Computed values

Cs5SrCaP3 in I-4m2 by SCAN → hole effective mass mh* harmonically averaged over directions 0.758 m₀
CuBr in Pa-3 by MS2 → volume per atom 20 Å^3/atom; vs observed: CuBr (F-43m): volume = 23.03 Å³/atom (diffraction)
PtCu2 in C2/m by MACE-MPA-0 (machine-learned potential) → volume per atom 13 Å^3/atom
10H-SiC in P3m1, +1% uniaxial strain along [0001] by GFN1-xTB (tight binding) → CBM effective mass 0.60 m₀; vs observed: unstrained SiC (alpha, wurtzite, P63mc): electron mass = 0.6 m_e (300 K)
Y3InGaN5 in R3m by SevenNet-l3i5 (machine-learned potential) (remark: without LO-TO splitting) → highest Γ-point phonon frequency 582 1/cm
MnZn4S5 in P3m1, -2.4% biaxial (11-20) strain at constant perpendicular cell length by PBEsol → magnetization M 0.5 μB per atom
La3Zr3In2C2 in P-4m2, on the lattice of Sr3Zr3In2C2 by revTPSS → N(E) within ~0.2 eV of EF 0.564 states/eV per atom
PbO, freestanding sheet, uniaxial ε = +0.5% along the shortest lattice translation by PBEsol → in-plane strain perpendicular to the loading direction -0.423 %
Ge3Si in P3m1 by HSE06 → computed direct gap Eg,dir 0.970 eV
Nb4Co7Ge6 in Im-3m by PBE → computed band-gap energy 0.0 eV
FeCoPt2 in Pmmm by PBEsol → E_f -0.1 eV per atom
WReS2Te2 in Pmn2_1 by rev-vdW-DF2 → volume per atom 22 Å^3/atom